Computed values

Within DFT-r2SCAN, CuSc2O (R3m, No. 160) ((0001)-plane biaxial strain: +3%) is found to have a theoretical band gap of 0.00 eV.

Within DFT-PBEsol, ordered ScTe0.5Se0.5 (P-6m2, No. 187) (uniaxial strain ∥ [0001]: +4.5%) is found to have a theoretical band gap of 0.00 eV.

Measurements on Ba2BiTaO6 (R-3) find a band gap of 3.2 eV (film, 40 nm, optical absorption). Within DFT-HSE06, cubic Ba2BiTaO6 is found to have a theoretical band gap of 3.71 eV.

ordered NbSe0.75S1.25 (Cm, No. 8) was studied in rVV10, where its theoretical band gap equals 0.00 eV.

Experimentally, unstrained Si3N4 (Fd-3m) has a band gap of 4.85 eV (powder, soft X-ray emission and absorption). Within DFT-PBEsol, γ-Si3N4 (+1.8% [001]/[110] shear strain) is found to have a theoretical band gap of 3.10 eV.

ordered Cu2HgSi0.5Ge0.5S4 (Pm, No. 6) (uniaxial strain ∥ [100]: -0.5%) was studied in DFT-HSE06, where its theoretical band gap equals 1.47 eV.

Within DFT-HSE06, KLi5Bi2 (P3m1) is found to have a theoretical band gap of 0.39 eV.

CaCu2AgZn2 (P-3m1, No. 164) was studied in HSE03, where its theoretical band gap equals 0.00 eV.

In the lab, Ca4Bi6O13 (Amm2) at ambient pressure shows a band gap of 2.82 eV (powder, diffuse reflectance). Ca4Bi6O13 (Amm2) (at 5 GPa) was studied in DFT-HSE06, where its theoretical band gap equals 2.89 eV.

Within DFT-HSE06, LaScN2 (R3m) is found to have a theoretical band gap of 0.58 eV.

OsPdP (F-43m) (on the lattice of OsPdAs) was studied in DFT-HSE06, where its theoretical band gap equals 0.00 eV.

AlSiP (P3m1, No. 156) (-4.5% [0001] uniaxial strain, lateral dimensions fixed) was studied in DFT (LDA), where its theoretical band gap equals 0.52 eV.